DFT-PBEsol gives LaPdZnGe2 (space group I-4m2, No. 119) a volume per atom of 18.8 Å³/atom.
rev-vdW-DF2 gives PbSb2O6-type CaSb2O6 (space group P-31m) (-3% biaxial strain in the (0001) plane) a volume per atom of 13.1 Å³/atom. When unstrained CaSb2O6 (P-31m) is measured, the volume is 13.27 Å³/atom (294 K, diffraction).
PET-OMAD-S (machine-learned potential) predicts that Ga3BN4 (space group Cm, No. 8) has a volume per atom of 9.9 Å³/atom.
DFT (LDA) predicts that SrRu2SiP (space group I4mm, No. 107) has a volume per atom of 17.0 Å³/atom.
DFT (r2SCAN) predicts that ordered Ta2.5Nb0.5Si (space group P-4m2, No. 115) has a volume per atom of 16.6 Å³/atom.
DFT (LDA) predicts that SnHg2ZnTe4 (space group P-4m2, No. 115) has a volume per atom of 33.7 Å³/atom.
r2SCAN+D3(BJ) gives Sc2H2ClBr3 (space group P3m1, No. 156) a volume per atom of 18.6 Å³/atom.
DFT-PBEsol predicts that LuOF (space group Pnma) has a volume per atom of 12.8 Å³/atom.
HISS+SOC gives La3AgAl3Ge2 (space group P-62m, No. 189) a volume per atom of 23.2 Å³/atom.
EAM (force field) predicts that TiPt6Pd (space group P4/mmm, No. 123) (+2% biaxial strain in the (001) plane) has a volume per atom of 15.4 Å³/atom.
r2SCAN+SOC gives Nb2TiSiC4 (space group P3m1, No. 156) (+2.4% uniaxial strain along [11-20]) a volume per atom of 13.0 Å³/atom.
SG4 gives ZnPbAsSb (space group Cc) a volume per atom of 29.1 Å³/atom.